Li4Mn3GaO8 (space group C2) by PBE+U -> net magnetic moment μ 0.25 μB per atom
tetragonal Mn2Ca2N (space group No. 123), +1% (001) biaxial strain by HSE06 hybrid DFT -> net magnetic moment μ 0.00 μB per atom
monoclinic TaCrTe4 (space group No. 10), -1% uniaxial strain parallel to [010] by DFT-LDA -> net magnetic moment μ 0.42 μB per atom
Ba2LaFe3O9 (space group P-3m1) by GGA-PBE -> net magnetic moment μ 0.67 μB per atom
tetragonal Cr2PbSiO6 (space group No. 99) by rev-vdW-DF2 -> net magnetic moment μ 0.40 μB per atom
trigonal ZnCoO2 (space group No. 156), P3m1 ordered phase, 33% dissimilar pairs by HSE06 hybrid DFT -> net magnetic moment μ 0.75 μB per atom
CrLiSi2O6 pyroxene (space group No. 15), antiferromagnetic order between adjacent (001) planes by PBE+U -> net magnetic moment μ 0.00 μB per atom
rhombohedral Ni3PtCo3 (space group No. 160), -1% uniaxial strain parallel to [0001] by GGA-PBEsol -> net magnetic moment μ 1.01 μB per atom
HfZr2Cr (space group Pmmm), -3% biaxial strain in the (010) plane, other dimensions held by GGA-PBEsol -> net magnetic moment μ 0.45 μB per atom
cubic MnNi4GeO8 (space group No. 216) by r2SCAN meta-GGA -> net magnetic moment μ 0.79 μB per atom
alpha-iron by GGA-PBE -> net magnetic moment μ 2.24 μB per atom; vs expt.: saturation moment per atom 2.22 μB (magnetization)
orthorhombic FeVO4 (iron vanadate) (space group No. 22) by GGA-PBE -> net magnetic moment μ 0.00 μB per atom
VPt2Se6 (space group C2/m), -1.5% biaxial strain in the (001) plane by PBE+rVV10L -> net magnetic moment μ 0.15 μB per atom
perovskite-type Mn4C, -3% (111) biaxial strain by TPSS (remark: doubtful) -> net magnetic moment μ 0.05 μB per atom
orthorhombic Fe2ReYSi2 (space group No. 65) by SCAN -> net magnetic moment μ 0.65 μB per atom
hexagonal Co5Gd (space group No. 191), -3% uniaxial strain parallel to [0001] by GGA-PBE -> net magnetic moment μ 2.34 μB per atom; vs expt.: unstrained Co5Gd (CaCu5 type, P6/mmm): saturation moment per atom 0.267 μB
CsCuVN2 (space group P-4m2) by DFT-LDA (remark: doubtful) -> net magnetic moment μ 0.00 μB per atom
monoclinic CdFe4Mn3O12 (space group No. 12) by r2SCAN meta-GGA -> net magnetic moment μ 0.18 μB per atom
monoclinic NiMnB2P2 (space group No. 6) by r2SCAN meta-GGA -> net magnetic moment μ 0.40 μB per atom
tetragonal Al3Ni2Co (space group No. 123), +2% (001) biaxial strain by r2SCAN meta-GGA -> net magnetic moment μ 0.13 μB per atom
monoclinic Ni3CoAg4O8 (space group No. 12) by r2SCAN meta-GGA -> net magnetic moment μ 0.06 μB per atom
LaRu3Sn2 (space group P6/mmm) by PBE+rVV10L -> net magnetic moment μ 0.17 μB per atom
hexagonal Ga2Ir3Eu (space group No. 191) by PBE+U -> net magnetic moment μ 1.16 μB per atom
Heusler SnRh2Mn (space group No. 225) by revPBE+SOC -> net magnetic moment μ 1.18 μB per atom; vs expt.: saturation moment per atom 0.775 μB (L21, spontaneous magnetisation at 4.2 or 5 K)
B2 FeV by GGA-PBEsol -> net magnetic moment μ 0.38 μB per atom; vs expt.: net moment 0.41 μB/atom (roughly)
orthorhombic NbRuO4 (space group No. 65) by DFT-LDA -> net magnetic moment μ 0.12 μB per atom
rhombohedral Fe2BiAlO6 (space group No. 146), lattice parameters set to ScBiFe2O6 values by r2SCAN+rVV10 -> net magnetic moment μ 1.00 μB per atom
monoclinic Fe2PbO4 (space group No. 9), +2.25% shear deformation between [010] and [001] by DFT-LDA -> net magnetic moment μ 0.00 μB per atom
Mn3FeSi4 (space group R3), +1.5% shear strain between [1-100] and [0001] by GGA-PBEsol -> net magnetic moment μ 0.33 μB per atom
cubic Cr2TlKF6 (space group No. 225), +3% (001) biaxial strain by r2SCAN0 -> net magnetic moment μ 0.80 μB per atom
Ba4Cr6MoO16 (space group Fmm2) by PBE+U -> net magnetic moment μ 0.00 μB per atom
orthorhombic NiCo2Rh (space group No. 25) by GGA-PBE -> net magnetic moment μ 1.22 μB per atom